We ran LDA on cubic AgTaO3 (-1% biaxial strain in the (001) plane) and found that its energy relative to the unstrained cell is 4.286 meV/atom and its mean in-plane stress, positive in tension is -5.823 GPa.

We ran r²SCAN+D3(BJ) on beta-Cu2HgI4 (space group I-42m) and found that its hole mass (harmonic mean over directions) is 0.542 m_e.

We ran PBE+D3(BJ) on CuSbF2Br2 (space group Pmn2_1) and found that its formation energy is -1.17 eV per atom.

When CoPt2NiSi4 (space group Pm) is calculated with PBE, the shortest distance from Co to its first shell of neighbours is 2.283 Å and the longest distance from Co to its first shell of neighbours is 2.842 Å.

When BaFe2PbO6 (space group P4/mmm) (-2.4% biaxial strain in the (001) plane) is calculated with PBEsol, the strain normal to the (001) plane is 2.181 %.

When zinc-blende SiGe (space group F-43m) is calculated with GFN1-xTB (tight binding), the volume is 23.1 Å³ per atom.

When TaNbV3Mn (space group R3m) (-1% biaxial strain in the (0001) plane) is calculated with PET-MAD-S 1.6 (machine-learned potential), the energy relative to the unstrained cell is 2.577 meV/atom and the mean in-plane stress, positive in tension is -2.810 GPa.

We ran r2SCAN on SnGeSiN4 (space group Cm) and found that its volume is 10.4 Å³ per atom.

When LuNbO4 (space group P-4m2) (at 5 GPa) is calculated with PBE, the volume is 11.1 Å³ per atom.

When Ge3Si (space group P-4m2) is calculated with vdW-DF-cx, the volume is 22.1 Å³ per atom.

When ordered Cd0.5Zn0.5GeO3 (space group R3) is calculated with PBE, the computed band gap is 1.69 eV.

When Li2BiVO6 (space group P4/m) (on the lattice of Li2BiNbO6) is calculated with WC (remark: doubtful), the density of states within about 0.2 eV of the Fermi level is 0.207 states/eV per atom.

We ran SevenNet-l3i5 (machine-learned potential) on ordered GaP0.25As0.75 (space group Cm) and found that its formation energy is -0.35 eV per atom.

When Ge2ZrSnO6 (space group R3m) is calculated with revTPSS, the volume is 14.0 Å³ per atom.

When PtCuAl4 (space group P4/mmm) is calculated with PBE, the density of states within about 0.2 eV of the Fermi level is 0.366 states/eV per atom.

We ran PBEsol on ordered Hg0.25Zn0.75S (space group P3m1) (-1.5% biaxial strain in the (0001) plane) and found that its hole mass (harmonic mean over directions) is 0.365 m_e.

When Pb2CoSe2Te (space group P3m1) is calculated with MACE-MPA-0 (machine-learned potential), the volume is 25.2 Å³ per atom.

We ran LDA on TlGaBi2 (space group P4/mmm) (+2% biaxial strain in the (001) plane) and found that its computed band gap is 0.00 eV.

When InB3N3As (space group Pmm2) is calculated with PBE+D3(BJ) (remark: without LO-TO splitting), the highest zone-center phonon is 1403 cm⁻¹.

When ordered Hf0.5Ti0.5Se2 (space group P2_1/m) is calculated with MACE-MPA-0 (machine-learned potential), the lowest optical phonon at the zone centre (negative if imaginary) is 53.88 cm⁻¹.

When Bi2FeAlO6 (space group P4/mmm) (at 3 GPa) is calculated with PBEsol, the density of states within about 0.2 eV of the Fermi level is 0.298 states/eV per atom and the spin polarisation near the Fermi level is -58.82 %.

When 1T-PtTe2 (at 4.5 GPa) is calculated with LDA, the resistivity times mean free path, ρλ (along c) is 15.80 10⁻¹⁶ Ω m².

We ran r2SCAN on KCo3F7 (space group C2/c) and found that its largest spin moment on one atom is 2.790 μB.

In the lab, LaPt5 (P6/mmm) shows a volume of 18.42 Å³/atom (diffraction). We ran SevenNet-l3i5 (machine-learned potential) on LaPt5 (space group P6/mmm) and found that its volume is 19.1 Å³ per atom.